Calculated properties

Crystal  Space group  System  Theory  Result  measured
Ca2Ni6Cu3Ag  Imm2  -  AM05  density of states within about 0.4 eV of the Fermi energy 1.062 states/eV per atom  -
EuCu2Si2 (europium copper silicide)  I4/mmm, #139  at 16 GPa  PBEsol+SOC  density of states within about 0.2 eV of the Fermi energy 1.148 states/eV per atom; largest single-site spin moment (m_max) 6.295 μ_B; maximum absolute local orbital moment 0.564 μ_B  -
Na2ZnSnS4 (sodium zinc tin sulfide)  I-42m, #121  -  AK13  median optical transition energy E_med 7.533 eV  -
fluorite calcium fluoride  -  +1.5% biaxial strain in the (110) plane  GLLB-SC  hole effective mass (harmonic mean over directions) 1.038 m₀  -
ZrGe3 (zirconium germanide)  Cmcm, #63  -  r2SCAN  polycrystalline shear modulus in the Voigt-Reuss-Hill approximation 69.00 GPa; Young's modulus (Voigt–Reuss–Hill average) 170.4 GPa; Poisson's ratio (Hill) 0.235; polycrystalline longitudinal elastic wave velocity vl 5.335 km/s; transverse acoustic velocity vT in polycrystalline form 3.141 km/s; elastic Debye temperature θD 392.9 K  -
Au2InSn  R3m  -  PBEsol  density of states within about 0.2 eV of the Fermi energy 0.399 states/eV per atom; ⟨vF⟩ 10.10 10⁵ m/s; relative energy vs. the Pmmn polymorph 98.54 meV atom⁻¹  -
C14H24Si2  C2/m, #12  at 2 GPa  MACE-MPA-0+D3(BJ) (machine-learned potential)  atomic volume 9.1 Å³ per atom  C14H24Si2 (C2/m) at ambient pressure: volume = 10.27 Å³/atom (173 K, diffraction)
Cd-Fe-Ir compound CdFeIr2  Fm-3m, #225  -  PBEsol  bulk modulus B0 231 GPa  -
calcium titanate-type magnesium aluminate  -  +3.6% biaxial strain in the (001) plane, other dimensions held  rigid-ion Morse (force field)  E(ε) − E(0) 35.07 meV atom⁻¹; ⟨σ∥⟩ (tension positive) 16.67 GPa  -
WZnAl2  I4/mmm  -  vdW-DF-cx  atomic volume 14.7 Å³ per atom  -
Ti2Cr2CN3  Cmm2, #35  +1.5% uniaxial strain along [001]  MACE-MPA-0 (machine-learned potential)  E(ε) − E(0) 1.686 meV atom⁻¹; σ (uniaxial, tension positive) 3.816 GPa  -
Co-Li-Cu compound Co7LiCu4  Pmm2, #25  -  HSE06  density of states within about 0.4 eV of the Fermi energy 0.304 states/eV per atom; spin polarization around the Fermi energy -22.67 %; largest single-site spin moment (m_max) 2.079 μ_B  -
Ta6PtAl  Pm-3  -  MACE-MPA-0 (machine-learned potential)  polycrystalline longitudinal elastic wave velocity vl 4.527 km/s; transverse acoustic velocity vT in polycrystalline form 2.425 km/s; elastic Debye temperature θD 312.8 K  -
Ta3Ir4Co  P4/mmm  -  PBEsol  atomic volume 14.8 Å³ per atom  -
Ti-W-Ni-Al compound TiWNiAl5  P2, #3  -1.5% uniaxial strain along [010]  PBEsol  density of states within about 0.2 eV of the Fermi energy 0.586 states/eV per atom; E(ε) − E(0) 3.238 meV atom⁻¹; σ (uniaxial, tension positive) -4.704 GPa  -
Al4As3Sb  R3m  -2% uniaxial strain along [0001]  N12  average electron effective mass 0.33 m₀  -